DFT results

Formula & System & measured & Functional & Atomic volume [Å³ per atom] \\
\hline
sphalerite-type CdTe & at 4 GPa & CdTe (F-43m) at ambient pressure: volume 34.01 Å³/atom (diffraction) & DFT-PBE & 33.6 \\